With PET-OMAD-S (machine-learned potential), we obtain for Hf3NbN4 in R-3m (-3% biaxial strain in the (0001) plane, other dimensions held) an energy relative to the unstrained cell of 38.71 meV/atom and a mean in-plane stress, positive in tension of -20.76 GPa.
With DFT-PBEsol, we obtain for ordered Hf₀.₇₅Zr₀.₂₅O₂ in I4̄2m, tetragonal (remark: doubtful: it includes the strain energy of another functional's geometry) a formation energy of -3.64 eV per atom.
Calculations on a sheet of MoW3S2Se6 (+1.5% biaxial strain in its plane) with PW91 yield a calculated smallest direct gap of 1.403 eV.
With DFT-PBE, we obtain for 21R-silicon carbide (uniaxial [0001] strain of +0.75%) a hole mass (harmonic mean over directions) of 0.694 m_e, an energy relative to the unstrained cell of 0.937 meV/atom and a uniaxial stress, positive in tension of 3.876 GPa. Measurements on unstrained SiC (4H, P63mc) find a hole mass of 1 m_e (300 K).
Calculations on K2SeBr6 in Fm-3m (+1% uniaxial strain along [111]) with MACE-MPA-0+D3(BJ) (machine-learned potential) yield an energy relative to the unstrained cell of 0.270 meV/atom and a uniaxial stress, positive in tension of 0.260 GPa.
With MACE-MPA-0 (machine-learned potential), we obtain for MgZnSiO4 in Imma (+2.4% uniaxial strain along [010]) an energy relative to the unstrained cell of 3.409 meV/atom and a uniaxial stress, positive in tension of 4.534 GPa.
With GFN1-xTB (tight binding), we obtain for HfGeSi₄N₈ in I4̄, tetragonal a volume of 11.3 Å³ per atom.
Calculations on Ca2N in R-3m with DFT (LDA) (remark: doubtful: it includes the strain energy of another functional's geometry) yield a formation energy of -1.02 eV per atom.
Calculations on K₄SnS₄ in P4̄3m, cubic with WC (remark: doubtful) yield a hole mass (harmonic mean over directions) of 5.878 m_e.
Calculations on Cd7MgSe8 in P3m1 with DFT-PBE yield an electron effective mass of 0.07 electron masses.
Calculations on ordered Cs₀.₅K₀.₅Br in P3̄m1, trigonal with HSE06+D3(BJ) yield a calculated smallest direct gap of 5.550 eV.
With PET-OMat-S (machine-learned potential), we obtain for ScAu2 in I4/mmm a volume of 18.7 Å³ per atom.
With PET-OMAD-S (machine-learned potential), we obtain for CdHg₅S₃Te₃ in P3m1, trigonal a formation energy of -0.16 eV per atom.
Calculations on TiMoAgCu₂ in I4mm, tetragonal with DFT-r2SCAN yield a volume of 14.4 Å³ per atom.
With PBE+D3(BJ), we obtain for ordered Ga₀.₅Al₀.₅Sb in P4̄m2, tetragonal a lowest optical phonon at the zone centre (negative if imaginary) of 54.54 cm⁻¹.
Calculations on monoclinic aluminum niobate with DFT-PBEsol yield a density of 4.333 g/cm³, a mean distance to the nearest neighbour of 1.861 Å, a lattice constant a of 12.15 Å, a lattice constant b of 3.764 Å, a lattice constant c of 6.472 Å and a β of the conventional cell of 107.8 °. Experimentally, it has a = 12.156, b = 3.735, c = 6.489 Å (X-ray powder diffraction, on the paper's own axes).
With DFT-PBEsol, we obtain for InAs (indium arsenide) (-1% equibiaxial strain in (001)) an energy relative to the unstrained cell of 1.271 meV/atom and a mean in-plane stress, positive in tension of -0.745 GPa.
With DFT-PBE, we obtain for TaVO₅ in Pm, monoclinic a formation energy of -2.49 eV per atom.
With PBE+D3(BJ), we obtain for laitakarite (Bi4Se3) in R-3m (+1.6% biaxial strain in the (0001) plane, other dimensions held) a mean distance to the nearest neighbour of 2.979 Å, a shortest distance from Bi to its first shell of neighbours of 2.918 Å and a longest distance from Bi to its first shell of neighbours of 3.483 Å.
With DFT (LDA), we obtain for HfNbO₄ in P2₁, monoclinic a volume of 10.8 Å³ per atom.
With DFT (LDA), we obtain for CrFeCoSi in F-43m (at 10 GPa) a density of states within about 0.2 eV of the Fermi level of 0.981 states/eV per atom, a mean Fermi velocity of 1.614 10⁵ m/s, a spin polarisation near the Fermi level of -39.33 % and a largest spin moment on one atom of 1.583 μB.
Calculations on anatase titanium dioxide (relaxed from anatase) with DFT-PBEsol (remark: without LO-TO splitting) yield a highest zone-center phonon of 621 cm⁻¹. In experiments on it, the highest zone-centre phonon is 639 cm⁻¹ (anatase, powder, Raman).
With RPBE, we obtain for YScSi₂O₇ in C2, monoclinic a hole mass (harmonic mean over directions) of 2.527 m_e.
Calculations on CrNiTe₂ in P3̄m1, trigonal (uniaxial [112̄0] strain of -1.5%) with SevenNet-0 (machine-learned potential) yield an energy relative to the unstrained cell of -8.088 meV/atom and a uniaxial stress, positive in tension of 2.345 GPa.
With DFT (LDA), we obtain for LiCuZrS₃ in Cmcm, orthorhombic an electron effective mass of 0.49 electron masses.
With EAM (force field), we obtain for AgAl in R3̄m, rhombohedral (initialized in the R3̄m phase) a volume of 16.7 Å³ per atom. When it is measured, the volume is 17.18 Å³/atom (diffraction).
With MACE-MPA-0 (machine-learned potential), we obtain for K₂W₃O₉ in P3̄m1, trigonal (-1.5% strain along the [112̄0] axis, no transverse cell relaxation) an energy relative to the unstrained cell of 2.699 meV/atom and a uniaxial stress, positive in tension of -4.389 GPa.
With DFT-PBEsol, we obtain for CsNbWO₆ in Imma, orthorhombic (+1.5% equibiaxial strain in (100)) an electron effective mass of 0.81 electron masses.
Calculations on Pb₂CO₂ in I4̄m2, tetragonal with DFT-r2SCAN yield a calculated band gap of 0.00 eV.
Calculations on ordered InAs₀.₅Sb₀.₅ in P3m1, trigonal with WC yield a formation energy of -0.11 eV per atom.
With GW (G₀W₀@PBE), we obtain for rutile hafnium oxide a calculated band gap of 5.73 eV. Experimentally, HfO2 (monoclinic, P21/c) has a band gap of 5.7 eV.
With PET-MAD-S 1.6 (machine-learned potential), we obtain for Al₂Ga₂P₂AsSb in Cm, monoclinic a volume of 23.0 Å³ per atom.